DFT (PBEsol) predicts that SnSi2C3 (space group Cmc21) has a calculated smallest direct gap of 2.446 eV. HSE06@PBE gives 4H-ZnS (space group P63mc) (+0.8% equibiaxial strain in (0001)) a calculated smallest direct gap of 3.117 eV. In the lab, unstrained ZnS (4H, P63mc) shows a band gap of 3.85 eV. DFT (PBEsol) predicts that 2H-Si0.5Ge0.5 has a calculated smallest direct gap of 0.404 eV. DFT (PBEsol) gives ordered SrTe0.75Se0.25 (space group Pm-3m) a calculated smallest direct gap of 1.642 eV. B3LYP gives tetradymite-type Bi2Se2Te (+1.6% axial strain in the [11-20] direction) a calculated smallest direct gap of 1.311 eV. When unstrained Bi2Se2Te (alloy, R-3m) is measured, the band gap is 0.25 eV (ARPES at 10-80 K). HSE06@PBE gives ordered Ge0.5Si0.5O2 (space group P21) a calculated smallest direct gap of 5.717 eV. mBJ gives HfZr3O8 (space group P-4m2) (-4.5% biaxial strain in the (001) plane) a calculated smallest direct gap of 5.384 eV. HSE06@PBE predicts that ZrMo2O8 (space group C2/c) (-3% equibiaxial strain in (010)) has a calculated smallest direct gap of 4.779 eV. r2SCAN0 gives aktashite (Cu6Hg3As4S12) a calculated smallest direct gap of 2.171 eV. TPSS gives a nanosheet of ordered Bi2S1.5Se1.5 a calculated smallest direct gap of 1.450 eV. DFT (PBEsol) gives ordered Cd0.5Zn0.5Te (space group P3m1) (-1.5% equibiaxial strain in (0001)) a calculated smallest direct gap of 0.740 eV. HSE06@PBE gives ordered W0.75Mo0.25O3 (space group I4mm) (+1% equibiaxial strain in (001)) a calculated smallest direct gap of 1.978 eV. DFT (PBE) gives Zn5Se4Te (space group I-4m2) a calculated smallest direct gap of 0.911 eV. DFT-LDA predicts that GeHfO4 (space group Cmmm) has a calculated smallest direct gap of 1.529 eV. GW (G0W0@PBE) predicts that wurtzite BP (+1% (0001) biaxial strain, out-of-plane dimension fixed) has a calculated smallest direct gap of 3.555 eV. In the lab, BP (F-43m) shows a smallest direct gap of 4.25 eV (film, photo- and electroreflectance). PBE0@PBE gives a nanosheet of InS (-0.75% equibiaxial in-plane strain) a calculated smallest direct gap of 3.708 eV. HSE06@PBE gives Y2InGaS6 (space group P-6m2) (at 16 GPa) a calculated smallest direct gap of 1.872 eV. HSE06@PBE gives ordered WS1.5Te0.5 (space group Pmn21) a calculated smallest direct gap of 1.587 eV. GW (G0W0@PBEsol) predicts that 2H-CuInO2 has a calculated smallest direct gap of 1.869 eV. PBE+SOC predicts that Rb2Mg2SbBi (space group P4mm) has a calculated smallest direct gap of 0.325 eV. WC gives RbCdF3 (space group Pm-3m) (-0.75% equibiaxial strain in (110)) a calculated smallest direct gap of 4.606 eV. GW (G0W0@PBE) predicts that ordered Mg0.75Zn0.25O (space group C2/m) has a calculated smallest direct gap of 5.913 eV. r2SCAN+D3(BJ) gives layered alpha-LiAlO2 (+1.5% (0001) biaxial strain, out-of-plane dimension fixed) a calculated smallest direct gap of 7.082 eV. HSE06 hybrid DFT predicts that HgCd5Se2Te4 (space group P3m1) (with the lattice vectors of HgZn5Se2Te4) has a calculated smallest direct gap of 0.799 eV.